At the DFT (r2SCAN) level, Sc2InGaN4 (Amm2, #38) (under uniaxial strain of -1.2% in the [100] direction) shows an atomic volume of 14.0 Å3/atom. At the WC level, Ba2Zn2GeSn (P-6m2, #187) shows an atomic volume of 28.6 Å3/atom. According to SevenNet-l3i5 (machine-learned potential), Ca2Au2PSb (P3m1, #156) has an atomic volume of 23.7 Å3/atom. According to optPBE-vdW, Rb5HBr3F (Cm, #8) has an atomic volume of 35.2 Å3/atom. At the DFT (LDA) level, L12 TaCo3 (Pm-3m) shows an atomic volume of 11.3 Å3/atom. As measured, it has a volume of 12.36 Å³/atom (diffraction). At the DFT (PBEsol) level, CdPbAsSb (Cc, #9) shows an atomic volume of 32.5 Å3/atom. According to PET-MAD-S 1.6 (machine-learned potential), spinel cadmium aluminate has an atomic volume of 10.5 Å3/atom. According to PET-OMat-S (machine-learned potential), AlB4N4P (R3m, #160) has an atomic volume of 8.0 Å3/atom.